When InGaB2N4 (I-42m) is calculated with TASK, the hole mass (harmonic mean over directions) is 0.488 m_e.
We ran rVV10 on carbon tetrabromide (I-42m) and found that its hole mass (harmonic mean over directions) is 1.343 m_e and its median energy of the optical transitions is 7.502 eV.
When Cs2Te3 (Cmc21) (+2% uniaxial strain along [100]) is calculated with AM05, the hole mass (harmonic mean over directions) is 1.213 m_e.
We ran GGA-PBEsol on ZrPb2O2Se2 (I4/mmm) and found that its hole mass (harmonic mean over directions) is 0.260 m_e.
We ran HSE06+D3(BJ) on C10H10Cl2HgN6O2 (P-1) (remark: doubtful) and found that its hole mass (harmonic mean over directions) is 2.013 m_e.
When SnTiPb2O6 (P4/mmm) is calculated with TASK, the hole mass (harmonic mean over directions) is 0.548 m_e.
We ran GGA-PBEsol on ScIn6GaN8 (P3m1) (remark: doubtful: the gap is so narrow that the bands may be inverted) and found that its hole mass (harmonic mean over directions) is 0.184 m_e.
When lanthanum orthoantimonate (I41/a) is calculated with GGA-PBEsol, the hole mass (harmonic mean over directions) is 3.707 m_e.
We ran r2SCAN+D3(BJ) on C34H16 (P21/c) (-2.25% biaxial strain in the (001) plane) and found that its hole mass (harmonic mean over directions) is 2.430 m_e.
When P4SeO7 (P-1) (at 2 GPa) is calculated with rev-vdW-DF2 (remark: doubtful), the hole mass (harmonic mean over directions) is 2.534 m_e.
When NaBa4Ta3O12 (Im-3m) (+4.5% shear strain between [110] and [001]) is calculated with HSE (remark: doubtful: the result may have an error that comes from the set-up or the analysis), the hole mass (harmonic mean over directions) is 0.967 m_e.
We ran r²SCAN on bismuth oxysulfide (Pnnm) (+1.5% biaxial strain in the (100) plane) and found that its hole mass (harmonic mean over directions) is 0.877 m_e, its energy relative to the unstrained cell is 3.411 meV/atom and its mean in-plane stress, positive in tension is 2.159 GPa.
When C7H7ClO4 (P-1) (at 2 GPa) is calculated with r2SCAN+D3(BJ) (remark: doubtful: two programs disagree under rVV10), the hole mass (harmonic mean over directions) is 3.104 m_e.
Measurements on MoSe2 (P63/mmc) find a hole mass of 0.6 m_e (monolayer, 80 K, micro-ARPES). We ran revTPSS on molybdenum diselenide (P-6m2) (at 0.5 GPa) and found that its hole mass (harmonic mean over directions) is 1.293 m_e and its median energy of the optical transitions is 3.820 eV.
We ran GGA-PBEsol on Mg4HgSe5 (R-3m) (remark: doubtful: the gap is so narrow that the bands may be inverted) and found that its hole mass (harmonic mean over directions) is 0.465 m_e.
When Hg3GeO4 (P1) is calculated with r2SCAN+D3(BJ) (remark: doubtful), the hole mass (harmonic mean over directions) is 1.149 m_e.